Simulation summary

An atomically thin sheet of germanium carbide was studied in SCAN, where its electron affinity χ equals 2.79 eV.

A (11-20)-oriented surface of In2PSb (space group P3m1) (8.7 Å thick) was studied in r2SCAN+rVV10, where its electron affinity χ equals 3.79 eV.

A (10-10)-oriented surface of Sn2PbS3 (space group P-3m1) (14.5 Å thick) was studied in HSEsol, where its electron affinity χ equals 4.03 eV.

Within PBEsol, the point defect v(Se) (q = 0) in a sheet of WSSe (36-site supercell) (remark: doubtful) is found to have an electron affinity χ of 3.90 eV.

An atomically thin sheet of Hf3ZrSe8 (space group C2/m) (layer count 2) was studied in optB88-vdW, where its electron affinity χ equals 5.28 eV.

Within PBE+D3(BJ), a (100)-oriented surface of Mg2ZnO3 (space group C2/m) (19.2 Å thick) is found to have an electron affinity χ of 2.87 eV.

A (010)-oriented surface of Mg3ZnCd2Te6 (space group Cm) (20.4 Å thick) was studied in PBEsol, where its electron affinity χ equals 3.89 eV.

A (001)-oriented surface of orthorhombic plumbous fluoride (11.5 Å thick) was studied in PBE, where its electron affinity χ equals 2.21 eV.

A (11-20)-oriented surface of Ba2PCl (space group R-3m) (4.6 Å thick) was studied in LDA, where its electron affinity χ equals 1.92 eV.

Within HSE06, the point defect S(Se) (q = 0) in a sheet of Ga2SeS (32-site supercell) is found to have an electron affinity χ of 3.32 eV.

A (100)-oriented surface of NaAs (space group P212121) (5.9 Å thick) was studied in PBEsol, where its electron affinity χ equals 3.37 eV.

A (110) film of BP (about 10 Å thick) was studied in LAK, where its electron affinity χ equals 4.95 eV.

Within PBE+D3, a (10-10)-oriented surface of wurtzite indium mononitride (15.5 Å thick) is found to have an electron affinity χ of 4.99 eV. Experimentally, InN (P63mc) has an electron affinity of 5.8 eV (approximate value).

A sheet of ZrSn2PtSe8 (space group P2/m) (1 layer) was studied in LAK, where its electron affinity χ equals 5.31 eV.

A (11-20)-oriented surface of indium gallium zinc oxide (space group R3m) (5.0 Å thick) was studied in PBE, where its electron affinity χ equals 4.73 eV.

The point defect Ti(Sb) in a sheet of Bi4Sb2Te9 (1 out of 4) was studied in HSE06 (remark: doubtful), where its electron affinity χ equals 4.13 eV.

An atomically thin sheet of MoSSe (space group P63mc) (layer count 3) was studied in PBE+D3(BJ) (remark: doubtful), where its electron affinity χ equals 5.56 eV.

Within r2SCAN, a (10-11)-oriented surface of GeBi2S2Te2 (space group R-3m) (10.6 Å thick) is found to have an electron affinity χ of 4.64 eV.

A (100)-oriented surface of BiSbSe3 (space group Pnma) (17.4 Å thick) was studied in PBE, where its electron affinity χ equals 4.38 eV.

A (100)-oriented surface of monoclinic gallium sesquioxide (18.2 Å thick) was studied in PBE+D3, where its electron affinity χ equals 5.05 eV. In experiments on it, the electron affinity is 4 eV (single crystal, (100) face, photoemission spectroscopy).

Within LDA, the (10-10) surface of Al5GaN6 (space group P31m) (9.4 Å film) is found to have an electron affinity χ of 3.20 eV.

A (100)-oriented surface of CdZn2S3 (space group I-4m2) (7.9 Å thick) was studied in LDA, where its electron affinity χ equals 3.81 eV.

A (11-20)-oriented surface of InAlPAs (space group R3m) (16.3 Å thick) was studied in PBE, where its electron affinity χ equals 4.07 eV.

An atomically thin sheet of SnSeS was studied in PBE, where its electron affinity χ equals 5.17 eV.

A (010)-oriented surface of SnGe2Te3 (space group Cm) (6.5 Å thick) was studied in PBE, where its electron affinity χ equals 4.31 eV.

A (010)-oriented surface of MgZnO2 (space group Pmc21) (5.6 Å thick) was studied in PBEsol, where its electron affinity χ equals 3.35 eV.

Within PBEsol, the point defect v(Ge) (q = 0) (5-fold site) in a sheet of Ge2PBr (biaxial strain ε∥ = +2%, cell size 32 atoms) (remark: doubtful) is found to have an electron affinity χ of 5.32 eV.

Within PBEsol, the (11-20) surface of Sn3CGe2 (space group P3m1) (8.1 Å film) is found to have an electron affinity χ of 4.27 eV.

An atomically thin sheet of InGaSSe (space group R3m) (layer count 2) was studied in LDA (remark: doubtful), where its electron affinity χ equals 5.08 eV.

The (10-11) surface of SnSe2 (space group P6222) (10.1 Å film) was studied in r2SCAN+D3(BJ) (remark: doubtful: the cells may differ in a second way, such as a distortion that only some of them made, so their differences needn't come from the stated change), where its electron affinity χ equals 5.46 eV. Measurements on SnSe2 (P-3m1) find an electron affinity of 5.18 eV (n-type).

Within r2SCAN, a (110)-oriented surface of chalcopyrite silver indium ditelluride (4.6 Å thick) is found to have an electron affinity χ of 3.81 eV.

Within PBEsol+D3(BJ), an atomically thin sheet of 2H-stannic sulfide (layer number N = 1) is found to have an electron affinity χ of 5.15 eV. As measured, SnS2 (P-3m1) has an electron affinity of 4.16 eV (single crystal, 300 K, slight surface contamination, possible band bending, XPS and IPES).